Calculated properties

We ran HSE on orthorhombic indium vanadate and found that its calculated band-gap energy is 4.83 eV.

When EuZnSbF in P4/nmm is calculated with DFT-LDA, the calculated band-gap energy is 0.00 eV.

Measurements on unstrained Mg2SnS4 (orthorhombic, Pnma) find a band gap of 2.05 eV (approximate). When Mg2SnS4 in I-42m (+2.4% (100) biaxial strain) is calculated with HSE, the calculated band-gap energy is 3.63 eV.

When Y2Co2CIn2 in C2/m (at 2.5 GPa) is calculated with GGA-PBEsol, the calculated band-gap energy is 0.00 eV.

When Eu2HgSeTe2 in I4/mmm is calculated with HSE (remark: doubtful: it relaxed to a cell whose proportions differ from the given one's by over 8%), the calculated band-gap energy is 0.27 eV.

When Ta2MnNi in P4/mmm is calculated with DFT-LDA, the calculated band-gap energy is 0.00 eV.

When IrAl8 in I4/mmm (-0.75% (110) biaxial strain) is calculated with HSE, the calculated band-gap energy is 0.00 eV.

When CsKTi2O12I2 in C2 (+2.4% biaxial (001) strain at constant perpendicular cell length) is calculated with GW (G0W0 from PBE), the calculated band-gap energy is 4.16 eV.

We ran PBEsol+D3(BJ) on Ga2Al2NAs3 in P-4m2 (+0.75% biaxial strain in the (001) plane) and found that its calculated band-gap energy is 0.45 eV.

We ran r²SCAN+rVV10 on Ni8As2P in C2/m and found that its calculated band-gap energy is 0.00 eV.

We ran BEEF-vdW on InCuTiCl6 in P312 (-0.75% biaxial strain in the (0001) plane) and found that its calculated band-gap energy is 0.39 eV.

Experimentally, LaCoO3 (R-3c) has a band gap of 0.3 eV (at an unstated temperature, by optical conductivity). We ran r²SCAN on cubic LaCoO3 in Pm-3m and found that its calculated band-gap energy is 0.00 eV.

We ran r²SCAN on SrCuSe2 in P4/mmm and found that its calculated band-gap energy is 0.00 eV.

We ran AM05 on ScWN3 in Pmc21 and found that its calculated band-gap energy is 1.28 eV.

When La2Mg6SiGe in Amm2 is calculated with r²SCAN, the calculated band-gap energy is 0.00 eV.

When BaZn2Si in Cmcm is calculated with BEEF-vdW, the calculated band-gap energy is 0.00 eV.

When Sr2YBiO2Te3 in Cm is calculated with r²SCAN, the calculated band-gap energy is 2.13 eV.

We ran r²SCAN on CuBeSe2 in I-42d (+0.5% axial strain in the [110] direction) and found that its calculated band-gap energy is 0.00 eV.

When Fe5Pt4Ni in P4/mmm (+1.5% uniaxial strain along [001], other dimensions held) is calculated with HSE, the calculated band-gap energy is 0.00 eV.

We ran HSE06@PBE on NaLiB2C2 in P-6m2 (+2% axial strain in the [0001] direction) and found that its calculated band-gap energy is 1.71 eV.

When CsBrF2 in P63/mmc (on the lattice of CsIF2) is calculated with SOGGA11-X, the calculated band-gap energy is 7.00 eV.

When LuCuO3 in Pbcm is calculated with r²SCANh, the calculated band-gap energy is 1.86 eV.

We ran r²SCAN on TiWRu3Co2Ni in I212121 (pressurized to 2 GPa) and found that its calculated band-gap energy is 0.00 eV.

We ran r²SCAN50 on InGa7Te3Se5 in P3m1 (-3% (0001) biaxial strain) and found that its calculated band-gap energy is 2.82 eV.

We ran r²SCAN+rVV10 on Ni5AuIn9 in P31m and found that its calculated band-gap energy is 0.00 eV.

We ran HSE on HfAuCuIn in F-43m (keeping the HfPdCuIn lattice) and found that its calculated band-gap energy is 0.00 eV.

We ran r²SCAN on MnFeCo3Ni3 in C2/m and found that its calculated band-gap energy is 0.00 eV.

We ran DFT-LDA on Y2ScAlN4 in C2/m (remark: doubtful: the gap is so narrow that the bands may be crossed or inverted) and found that its calculated band-gap energy is 0.10 eV.

We ran HSE on Ga2AlF6 in C2/m and found that its calculated band-gap energy is 0.00 eV.

When C12H4P2Se2 in P-1 is calculated with SCAN0, the calculated band-gap energy is 1.96 eV.

When Cs4BiAsO5 in Cm is calculated with r²SCAN, the calculated band-gap energy is 2.97 eV.

We ran GGA-PBEsol on Ti4MoGeSi2 in Imm2 (+2.4% (001) biaxial strain) and found that its calculated band-gap energy is 0.00 eV.